Computed values

[HSE06+D3(BJ)] alpha-mercury sulfide, point defect Ge_S, substituted fraction x = 1/12 (remark: doubtful): calculated widest gap near the Fermi level = 0.850 eV [observed: undoped HgS (P3221): band gap = 2.0 eV]
[HSE06 hybrid DFT] K2AlH5 (P4/mmm): calculated widest gap near the Fermi level = 3.294 eV, calculated gap between filled and empty levels = 3.294 eV